YTi2Ge4 (Immm) / HSE06 / density of states within about 0.2 eV of the Fermi level: 0.391 states/eV per atom
Rb2CdGeSe4 (C2) / HSE06 / density: 4.166 g/cm³ / mean distance to the nearest neighbour: 2.660 Å / lattice constant a: 10.78 Å / lattice constant b: 27.58 Å / lattice constant c: 7.509 Å / β of the conventional cell: 134.0 °
MoWNbSe6 (Cm), at p = 2 GPa / GFN1-xTB (tight binding) / volume: 17.8 Å³ per atom
CdHgSeTe (Pmm2), +3% biaxial strain in the (010) plane / PBEsol / energy relative to the unstrained cell: 11.88 meV/atom / mean in-plane stress, positive in tension: 2.071 GPa
TaMoRu2Ni2Si6 (Cm), +3% uniaxial strain along [001] / r2SCAN / density of states within about 0.4 eV of the Fermi level: 0.344 states/eV per atom / energy relative to the unstrained cell: 3.370 meV/atom / uniaxial stress, positive in tension: 2.768 GPa
LuPt2Ni (P4/mmm) / PBEsol / volume: 15.4 Å³ per atom
WHf6Si (Pm-3) / LDA / density of states within about 0.2 eV of the Fermi level: 1.381 states/eV per atom
NbWTe4 (Cm) / LDA / density of states within about 0.2 eV of the Fermi level: 0.546 states/eV per atom
NaUF6 (R-3) / SevenNet-0 (machine-learned potential) (remark: without LO-TO splitting) / highest zone-center phonon frequency: 571 cm⁻¹
ScY3O6 (R3) / HSE06 (remark: doubtful: it includes the strain energy of another functional's geometry) / formation energy: -3.69 eV per atom
carbon dioxide (CO2) (P42/mnm), at p = 4 GPa / r2SCAN+D3(BJ) (remark: without LO-TO splitting) / highest zone-center phonon frequency: 2380 cm⁻¹ [observed: CO2 (alpha-CO2 (cubic), Pa-3): highest zone-centre phonon = 2344 cm⁻¹ (film, 65 K, infrared transmission spectroscopy)]
V4Mn (I4/m) / HSE06 / formation energy: 0.16 eV per atom
NbSi (Cmmm) / r2SCAN / density: 6.408 g/cm³ / mean distance to the nearest neighbour: 2.590 Å / lattice constant a: 3.559 Å / lattice constant b: 4.681 Å / lattice constant c: 3.765 Å / mean distance from the Nb site to its 12 nearest neighbours: 2.845 Å
V6W (R-3) / PET-OMAD-S (machine-learned potential) / formation energy: -0.02 eV per atom
InCu2TlCl6 (R-3), -1.5% uniaxial strain parallel to [11-20] / HSE06 / lattice constant c: 22.00 Å / density: 3.836 g/cm³ / mean distance to the nearest neighbour: 2.383 Å / shortest distance from Cl to its first shell of neighbours: 2.252 Å / longest distance from Cl to its first shell of neighbours: 2.263 Å / mean transverse strain: 0.754 %
Zn3Pt2Sr (P6/mmm) / PBEsol / volume: 18.0 Å³ per atom